At the HSEsol level, VWRhPt (No. 47) (+3% [100]/[001] shear strain) shows a computed VBM–CBM gap of 0.0 eV.

At the DFT-PBEsol level, AsTe (No. 139) shows an enthalpy of formation of 0.1 eV per atom.

According to r2SCANh, MgCd<sub>4</sub>Te<sub>5</sub> (No. 119) ((001)-plane biaxial strain: -3%) has a cell volume per atom of 34 Å3/atom.

At the DFT-PBEsol level, MgCdZn<sub>2</sub>S<sub>4</sub> (No. 38) shows a lowest optical-branch frequency at the BZ center (negative for an imaginary mode) of 28.75 cm-1, a mean clamped-ion dielectric constant of 5.301 and a n<sub>∞</sub> (orientational average) of 2.302.

At the r2SCAN-L level, ZrNbMo (No. 107) shows an average DOS within approximately ±0.2 eV of the Fermi level of 1.255 states/eV per atom and a mean Fermi speed of 3.196 10⁵ m/s.

At the r2SCAN+SOC level, WPt<sub>2</sub>Cu (No. 123) ((100)-plane biaxial strain: -1.5%) shows an average DOS within approximately ±0.2 eV of the Fermi level of 0.414 states/eV per atom, a mean Fermi speed of 5.539 10⁵ m/s, an E(ε) − E(0) of 9.106 meV atom⁻¹ and a mean in-plane normal stress in the tension-positive convention of -7.028 GPa.

At the DFT-r2SCAN level, SnO2 (P21/c) (remark: without LO-TO splitting) shows a highest phonon wavenumber at q = 0 (without LO–TO splitting) of 688 cm-1. Experimentally, SnO2 (rutile, P42/mnm) has a highest zone-centre phonon of 779.5 cm⁻¹ (powder, 80 K, Raman spectroscopy).

According to DFT-PBEsol, In<sub>4</sub>As<sub>3</sub>Sb (No. 160) ((0001) biaxial strain, ε<sub>∥</sub> = -1.5%, ε<sub>⊥</sub> = 0) has an E(ε) − E(0) of 5.375 meV atom⁻¹ and a mean in-plane normal stress in the tension-positive convention of -1.994 GPa.

According to DFT-r2SCAN, AgIn<sub>5</sub> (No. 123) has an average DOS within approximately ±0.2 eV of the Fermi level of 0.425 states/eV per atom.

At the DFT-HSE06 level, Rb<sub>2</sub>NaP (No. 194) shows an enthalpy of formation of -0.3 eV per atom.

According to DFT-PBEsol, ScNi<sub>4</sub>Ga (No. 65) has a longitudinal sound velocity v<sub>l</sub> (polycrystalline) of 6.034 km s⁻¹, a v<sub>t</sub> (polycrystal) of 3.222 km s⁻¹ and a θ<sub>D</sub> from elastic constants of 457.3 K.

According to DFT-HSE06, BaPdGe<sub>3</sub> (No. 107) has a cell volume per atom of 22 Å3/atom.

According to RPA@r2SCAN, NaCl-type caesium iodide has an energy relative to the CsCl-type phase of 14.90 meV atom⁻¹.

At the r2SCAN+D4 level, Rb2ZnCdOSe2 (Cm) (remark: doubtful: it includes the strain energy of another functional's geometry) shows an excess enthalpy over a mechanical mixture of C2/m Rb<sub>2</sub>Cd<sub>2</sub>OSe<sub>2</sub> and C2/m Rb<sub>2</sub>Zn<sub>2</sub>OSe<sub>2</sub> of 8.403 meV atom⁻¹.

At the PET-MAD-S 1.6 (machine-learned potential) level, Mg2Cd2HgTe5 (R3m) (at 1.5 GPa) shows a lowest optical-branch frequency at the BZ center (negative for an imaginary mode) of 17.33 cm-1.

According to DFT-HSE06, Sr<sub>3</sub>NF<sub>3</sub> (No. 11) (remark: without LO-TO splitting) has a highest phonon wavenumber at q = 0 (without LO–TO splitting) of 443 cm-1.